According to r2SCAN+U, K₂Mn₃O₇ (potassium manganese oxide) (space group P-1, triclinic) has a volume of 13 Å³/atom.
According to r2SCAN+U, As₂FeNaO₇ (space group C2, monoclinic) has a volume of 12 Å³/atom.
At the r²SCAN level, TaNbNi6 (space group Pmm2) shows a volume of 12 Å³/atom.
According to r²SCAN, BaMg₆Zn₃ intermetallic (space group P2₁/m, monoclinic) has a volume of 23 Å³/atom.
At the r2SCAN+rVV10 level, KNaIrCl₆ (potassium sodium iridium chloride) (space group P-31c, trigonal) shows a volume of 27 Å³/atom.
Measurements on BaCeSn2S6 (Pmc21) find a volume of 23.97 Å³/atom (153 K, diffraction). At the r²SCAN level, BaCeSn₂S₆ (barium cerium tin sulfide) (space group Pmc2₁, orthorhombic) shows a volume of 25 Å³/atom.
According to r2SCAN+U+rVV10, MnAuI₆ (manganese gold iodide) (space group C2/m, monoclinic) has a volume of 38 Å³/atom.
According to r²SCAN, YSc₂AlC (yttrium scandium aluminum carbide) (space group P4/mmm, tetragonal) has a volume of 20 Å³/atom.